Simulation summary

alpha-quartz silicon dioxide (space group P3₂21, trigonal) by GGA-PBE → length of lattice vector a 5.025 angstrom, lattice constant c 5.519 angstrom, ρ_calc 2.480 g/cm^3, mean nearest-neighbour distance 1.636 angstrom, shortest interatomic distance 1.636 angstrom [experimental value: a = 4.913, c = 5.405 Å (low quartz (α quartz)), density 2.65 g/cm³ (β-quartz (low-temperature form, trigonal), 293 K)]
LiFe2ZnAs2 (space group Pmma) by GGA-PBE (remark: doubtful: it includes the strain energy of another functional's geometry) → enthalpy of formation -0.19 eV/atom
monoclinic NiPt₄WMoSi₅ (space group Pm, monoclinic) by LDA → DOS near E_F (about ±0.4 eV) 0.441 states/eV per atom
trigonal Sc₂Ge₂Te₅ (space group P3̄m1, trigonal), In dopant on a Ge site, 1-in-8 replacement by PET-OMat-S (machine-learned potential) (remark: doubtful: it includes the strain energy of another functional's geometry) → substitution energy E_sub -0.73 eV
SnGe3S8 (space group I-42m) by r²SCAN+D3(BJ)-ATM → average electronic part of the relative permittivity 5.583, direction-averaged n(0) 2.363
hexagonal boron nitride (BN) (space group P6̄m2, hexagonal), O dopant on a N site (site 1 of 2), 1-in-18 replacement by LDA (remark: doubtful) → net spin magnetic moment per cell 0.355 Bohr magnetons, max. atomic spin moment m_s 0.046 Bohr magnetons
orthorhombic Hg₃Se₂Te (space group Imm2, orthorhombic), (010) slab, 20.4 Å thin film by PBE+D3(BJ) (remark: doubtful: it includes the strain energy of another functional's geometry) → surface energy 0.36 J m⁻²
monoclinic ordered In₀.₅Ga₀.₅P (space group Cm, monoclinic) by GGA-PBE → ρ_calc 4.359 g/cm^3, mean nearest-neighbour distance 2.431 angstrom, length of lattice vector a 6.999 angstrom, b 12.13 angstrom, lattice constant c 6.638 angstrom, cell angle beta (conventional cell) 90.01 degrees
hexagonal aluminum nitride (AlN) (space group P6̄m2, hexagonal), nanosheet, 2L by LDA (remark: doubtful) → EA 3.32 eV [experimental value: AlN (wurtzite, P63mc): electron affinity 1.9 eV (298 K)]
tetragonal ordered Ba₀.₅Sr₀.₅ZrO₃ (space group I4̄2m, tetragonal) by GGA-PBEsol → length of lattice vector a 5.815 angstrom, lattice constant c 8.377 angstrom, ρ_calc 5.902 g/cm^3, mean nearest-neighbour distance 2.211 angstrom, shortest interatomic distance 2.093 angstrom
HfZrSi2, (010) film, about 11 Å thick (on the ordered crystal's own axes), with Nb for the outermost Zr by GGA-PBE → WF 4.27 eV
rhombohedral ordered Cd₀.₅Hg₀.₅S (space group R3m, rhombohedral), (112̄0) slab, 8.3 Å thin film by HSE06@PBE → calculated energy band gap 2.00 eV
monoclinic ordered Ge₂.₅Si₀.₅N₄ (space group Pm, monoclinic) by GGA-PBEsol → length of lattice vector a 7.968 angstrom, b 3.052 angstrom, lattice constant c 7.983 angstrom
ZnGeBr6 (space group R3), sheet, 3 layers by HSE06@PBE → calculated energy band gap 2.39 eV
Na2LiAgCl4 (space group R-3m) by GGA-PBEsol → volume 20.1 Å^3/atom
hexagonal AgAu (space group P6̄m2, hexagonal), neutral native Au interstitial, 36-atom supercell by GGA-PBEsol (remark: doubtful) → DOS near E_F (about ±0.4 eV) 0.279 states/eV per atom
orthorhombic Ru₃Co₃Lu₂B₄ (space group Cmmm, orthorhombic) by r²SCAN → calculated energy band gap 0.00 eV
In2Ga2AsSb3 (space group P1), Cd substituting for Ga (next to 4 Sb), 1 in 8 by SevenNet-l3i5 (machine-learned potential) → substitution energy E_sub 0.11 eV
Ge3Si3P4As2, Se substituting for As (next to 2 Ge and 1 Si) in a sheet, 1 in 6 by GGA-PBEsol (remark: doubtful) → substitution energy E_sub 0.53 eV
MgAlB4 (space group Immm) by r²SCAN → enthalpy of formation -0.16 eV/atom
orthorhombic ZnLaCsTe₃ (space group Cmcm, orthorhombic), neutral vacant Cs site, supercell size: 36 atoms, reference: pure elements by GGA-PBE → ΔE_f 3.03 eV
Ge2AsP (space group Cm), sheet, 1 layer by r²SCAN+D3(BJ) (remark: doubtful: it includes the strain energy of another functional's geometry) → enthalpy of formation 0.04 eV/atom
cubic TaNaKAsO₆ (space group F4̄3m, cubic) by GGA-PBE → enthalpy of formation -1.94 eV/atom
monoclinic ordered W₀.₅Mo₀.₅Se₀.₅Te₁.₅ (space group Pm, monoclinic) by r²SCAN+rVV10 (remark: doubtful) → harmonic average of the effective mass of holes over crystal directions 1.345 m0
FeScO3 (space group R32), neutral Sc vacancy, 40-atom cell by r²SCAN → net spin magnetic moment per cell 3 Bohr magnetons, max. atomic spin moment m_s 3.799 Bohr magnetons
monoclinic ordered Ge₀.₅Si₂.₅N₄ (space group Pm, monoclinic), neutral native Ge interstitial, supercell size: 28 atoms, reference: pure elements by BLYP (remark: doubtful: it includes the strain energy of another functional's geometry) → ΔE_f 6.49 eV
hcp elemental silver, (101̄0) slab, 4.9 Å thin film by GGA-PBEsol → mean nearest-neighbour distance 2.818 angstrom, height difference between the highest and lowest nuclei in the film 3.075 angstrom, shortest interatomic distance 2.818 angstrom
Zn4TeSe3 (space group R3m) by GGA-PBEsol → length of lattice vector a 4.063 angstrom, lattice constant c 39.78 angstrom
tetragonal ZnPtTi₂ (space group P4mm, tetragonal), (110) slab, 4.6 Å thin film by GGA-PBE → WF 4.27 eV
2H-molybdenum ditelluride (space group P6₃/mmc, hexagonal) by LDA → volume 24.1 Å^3/atom [experimental value: volume 24.96 Å³/atom (diffraction)]
GaAlAs2 (space group Cm), (010) surface, 6.0 Å film by GGA-PBEsol → EA 4.54 eV
SrCaZn4P4 (space group C2/m) by GGA-PBEsol → volume 19.2 Å^3/atom